First-principles data

## Sc2TiO5 (space group No. 36)
HSE results
enthalpy of formation: -3.55 eV per atom

## MgAlO(BO3) (space group No. 62)
r²SCAN results
enthalpy of formation: -3.00 eV per atom

## Mg4ZrPd15 (space group No. 123)
r²SCAN results
enthalpy of formation: -0.55 eV per atom

## Ru8Ir (space group No. 139)
r²SCAN results
enthalpy of formation: 0.44 eV per atom

## In3GaBi4 (space group P-43m)
r2SCAN+rVV10 results
enthalpy of formation: 0.06 eV per atom

## LaGaTe2 (space group Cmcm)
HSEsol results
enthalpy of formation: -1.23 eV per atom

## Na2MnO3 (space group No. 12)
r2SCAN+rVV10 results
enthalpy of formation: -2.04 eV per atom

## Sr3In2N4 (space group No. 52)
HSE results
enthalpy of formation: -0.29 eV per atom

## Sr5Nb5O17 (space group No. 58)
r²SCAN results
enthalpy of formation: -3.19 eV per atom

## Ba7B4S13 (space group No. 15)
HSEsol results
enthalpy of formation: -1.68 eV per atom

## BaTi4Se8 (space group No. 166)
r2SCAN+rVV10 results
enthalpy of formation: -1.49 eV per atom

## PrAg2In (space group Fm-3m)
r²SCAN results
enthalpy of formation: -0.41 eV per atom

## Ba (space group Im-3m)
r2SCAN+rVV10 results
enthalpy of formation: 0.00 eV per atom

## LaCoO3 (space group R-3c)
r2SCAN+U+rVV10 results
enthalpy of formation: -2.55 eV per atom
experimental value: formation enthalpy -1232 kJ/mol (powder, 298.15 K, acid solution calorimetry)

## Tl2Hg3S4 (space group No. 15)
r2SCAN+rVV10 results
enthalpy of formation: -0.32 eV per atom

## AgCuCdSnS4 (space group No. 82)
HSE results
enthalpy of formation: -0.49 eV per atom

## Sc3SnO (space group No. 127)
r2SCAN+rVV10 results
enthalpy of formation: -1.68 eV per atom

## Zr2CuGe4 (space group No. 63)
r²SCAN results
enthalpy of formation: -0.56 eV per atom

## Zr3Ru (space group P4/mmm)
r²SCAN results
enthalpy of formation: -0.32 eV per atom

## BaZnF4 (space group No. 36)
r2SCAN+rVV10 results
enthalpy of formation: -3.45 eV per atom

## La2NiTiO6 (space group No. 148)
r2SCAN+U results
enthalpy of formation: -3.24 eV per atom

## ScHf5N5 (space group No. 160)
r²SCAN results
enthalpy of formation: -1.84 eV per atom

## Na2TlCl3 (space group No. 26)
optB86b-vdW results
enthalpy of formation: -1.67 eV per atom

## Al2TeO6 (space group No. 136)
r²SCAN results
enthalpy of formation: -2.38 eV per atom